Computed values

compound & symmetry & system & functional & remark & result & measured \\
\hline
ordered Mg0.25Cd0.5Hg0.25Se & Cm & (010) slab, 6.4 Å thick film & GGA-PBEsol & - & ionization energy 5.66 eV & - \\
Al4B2O & Cm & - & WC & doubtful: it includes the strain energy of another functional's geometry & formation energy -0.30 eV per atom & - \\
ordered ScSbSe1.5Te1.5 & Pm & - & SevenNet-0 (machine-learned potential) & - & formation energy -0.80 eV per atom & - \\
Fe3Ag intermetallic & Pm-3m & neutral Ag vacancy, 32 atoms per supercell & GGA-PBEsol & - & density of states within about 0.4 eV of the Fermi level 1.049 states/eV per atom; spin polarisation near the Fermi level -52.42 %; net spin moment of the cell 62.74 μB; largest spin moment on one atom 2.633 μB & - \\
tetragonal InTe & I4/mcm & - & PET-MAD-S 1.6 (machine-learned potential) & - & formation energy -0.40 eV per atom & formation enthalpy = -17.2 kcal/mol, or -0.373 eV/atom (298 K) \\
ordered MgS0.8Se0.2 & I-4m2 & - & GGA-PBEsol & - & lattice constant a 4.039 Å; lattice constant c 28.46 Å & - \\
In2GaAl2P5 & Cm & neutral P vacancy (site 1 of 5), 30-atom cell & HSE & doubtful & computed widest gap near the Fermi level 0.590 eV; net spin moment of the cell 0.500 μB; largest spin moment on one atom 0.046 μB & - \\
BiSbTe3 & P2/m & - & HSE06@PBE & - & computed smallest direct gap 0.583 eV & - \\
beta-AlNi & - & (110) slab, 8.2 Å thick film & GGA-PBE & - & surface energy 1.57 J/m² & - \\
Ga3Al3P4Sb2 & Pmm2 & Te substituting for Sb (next to 4 Ga), 1 in 4 & PET-MAD-S 1.6 (machine-learned potential) & - & substitution energy -0.17 eV & - \\
ordered La2Hf1.5Zr0.5O7 & R-3m & - & GGA-PBEsol & doubtful: it includes the strain energy of another functional's geometry & energy of mixing from La2Zr2O7 and La2Hf2O7 in the Fd-3m structure 0.138 meV/atom & - \\
ordered CdSe0.5S0.25Te0.25 & Pmm2 & - & PET-MAD-S 1.6 (machine-learned potential) & - & volume 29.4 Å³ per atom & - \\
FeTeSe & Pmn21 & - & r²SCAN & - & volume 18.8 Å³ per atom & - \\
AgInS2 & Fdd2 & Zn substituting for Ag, under -1% of biaxial strain in the (110) plane, 1 in 8 & GGA-PBEsol & - & computed widest gap near the Fermi level 0.204 eV; computed gap between filled and empty levels 0.000 eV & undoped AgInS2 (chalcopyrite, I-42d): band gap = 1.87 eV (300 K) \\
calcite-type ZnCO3 & - & - & r²SCAN & - & lattice constant a 4.650 Å; lattice constant c 14.96 Å & a = 4.64, c = 14.98 Å (G0_1 type) \\
ordered Hf0.25Zr0.75Se2 & P-3m1 & nanosheet, N = 2 layers & rev-vdW-DF2 & - & computed band gap 0.30 eV & - \\
Ga2O3 (gallium oxide) & R-3 & - & GGA-PBE & - & volume 10.6 Å³ per atom & Ga2O3 (C2/m): volume = 10.44 Å³/atom (273 K, diffraction) \\
AlIn2NP2 & P3m1 & neutral N-on-P antisite defect (next to 1 Al and 3 In), 24-atom supercell, elemental reference states & GGA-PBE & doubtful: it includes the strain energy of another functional's geometry & formation energy -0.19 eV & - \\
InBr3 & C2/m & sheet, 2 layers & HSE06@PBE & - & computed smallest direct gap 3.850 eV & - \\
ordered In0.75Ga0.25As0.5Sb0.5 & Cm & - & r²SCAN & - & shortest distance between two atoms 2.464 Å & - \\
ordered Ga0.375Al0.625As & Cm & - & PBE+D3 & - & hole mass (harmonic mean over directions) 0.171 m_e & - \\
Fe14CoPd intermetallic & Pm-3m & - & PET-OMat-S (machine-learned potential) & - & bulk modulus 152 GPa & - \\
Al2InBP4 & P3m1 & (11-20) slab, 3.8 Å thick film & DFT-LDA & doubtful: it includes the strain energy of another functional's geometry & surface energy 0.53 J/m² & - \\
Be3La2As4 & P-6m2 & - & MACE-MPA-0 (machine-learned potential) & - & bulk modulus 58 GPa & - \\
NbCoPb intermetallic & F-43m & - & GGA-PBE & - & shear modulus (Hill average) 60.81 GPa; Young's modulus (Hill average) 160.2 GPa; elastic constant C11 266.5 GPa; elastic constant C12 85.83 GPa; elastic constant C44 46.42 GPa & - \\
ordered K0.5Li0.5NbO3 & C2 & - & GGA-PBEsol & - & volume 13.8 Å³ per atom & - \\
ordered Ta2.5Nb0.5CN2 & Imm2 & - & GGA-PBEsol & doubtful: it includes the strain energy of another functional's geometry & formation energy -1.17 eV per atom & - \\
TaTi3Si4 (tantalum titanium silicide) & Pmmm & As atom occupying a Si lattice site (site 1 of 2), 1 out of 16 & SCAN & - & density of states within about 0.4 eV of the Fermi level 0.529 states/eV per atom & - \\
In2NP & P3m1 & (11-20) surface, 5.8 Å film & GGA-PBE & - & mean distance to the nearest neighbour 2.237 Å; distance between the film's outermost nuclei 4.717 Å; shortest distance between two atoms 2.090 Å & - \\
MoTaSe3Te & P3m1 & neutral Cu interstitial, 24-atom supercell, elemental reference states & PET-OMat-S (machine-learned potential) & doubtful: it includes the strain energy of another functional's geometry & formation energy 0.88 eV & - \\
Ba2PCl & R-3m & (11-20) slab, 4.6 Å thick film & SevenNet-l3i5+D3(BJ) (machine-learned potential) & - & surface energy 0.55 J/m² & - \\
GaInBAs3 & P3m1 & neutral Ga-on-In antisite defect, 24 atoms per supercell & r²SCAN & - & density of states within about 0.4 eV of the Fermi level 0.036 states/eV per atom & - \\